First-principles data

Crystal  Space group  Case  expt.  Theory  Cell volume per atom [Å³ per atom]
InGaAl3P5  Imm2  -1.2% biaxial strain in the (010) plane  -  PBE+D4  20.9
CdInAlO4  R3m  at 6 GPa  -  PBE  12.2
tetragonal BaFe$_2$SnO$_6$  P4/mmm, no. 123  -  -  PBEsol  11.2
trigonal Hf$_3$V$_2$Se$_8$Te$_2$  P3m1, no. 156  +1.5% [1$\bar{1}$00] uniaxial strain  -  PBE+D3(BJ)  23.0
TaVRh2  P4/mmm  -  -  PET-OMat-S (machine-learned potential)  14.8
tetragonal BaCaTi$_2$O$_6$  P4/mmm, no. 123  ordering with P4/mmm symmetry, 33% of pairs unlike  -  MACE-MPA-0 (machine-learned potential)  12.4
orthorhombic Mo$_3$SnTe$_8$  Pmm2, no. 25  -  -  rev-vdW-DF2  27.2
tetragonal Sn$_2$TeS  P4/mmm, no. 123  -  -  CHGNet 0.3.0 (machine-learned potential)  28.6
trigonal GdYbAl$_2$O$_6$  P$\bar{3}$m1, no. 164  pressurized to 2.5 GPa  -  MACE-MPA-0+D3(BJ) (machine-learned potential)  11.7
T-lanthanum cuprate  I4/mmm, no. 139  -  La2CuO4 (Cmce): volume 13.58 Å³/atom (diffraction)  vdW-DF-cx  13.3
TiGaAl2Sb4  P-4m2  -  -  PET-OMat-S (machine-learned potential)  30.7
monoclinic Ba$_4$InNbO$_8$  C2/m, no. 12  pressurized to 3 GPa  -  PBE  16.5
orthorhombic AlB$_5$P$_6$  Amm2, no. 38  -  -  PBE+D3(BJ)  16.3
rhombohedral Ca$_2$Hg$_3$Ge  R$\bar{3}$m, no. 166  -  -  PET-OMat-S (machine-learned potential)  25.3
orthorhombic HfWTi$_2$O$_8$  Cmm2, no. 35  -  -  PBE  11.5
hexagonal La$_2$OsCo$_3$  P6$_3$/mmc, no. 194  -  -  PBE  17.2
HfSi5N8  I-4  -  -  GFN1-xTB (tight binding)  11.0
orthorhombic Ti$_2$GeO$_6$  C222, no. 21  -  -  PBEsol  18.8
β-TaRu  -  -  volume 16.19 Å³/atom (diffraction)  PBEsol  15.5
orthorhombic TiSiO$_4$ (titanium orthosilicate)  Cmmm, no. 65  -  -  PBEsol  9.1
orthorhombic Ti$_2$TaVSi$_4$  Pmmm, no. 47  -  -  PBEsol  14.1
trigonal GeSi$_3$O$_8$  P3, no. 143  -  -  r2SCAN  16.1
tetragonal TaAg  P4/nmm, no. 129  -  -  PET-OMAD-S (machine-learned potential)  17.2
CuPt-ordered Ga$_2$PAs  R3m, no. 160  -  -  vdW-DF2  24.4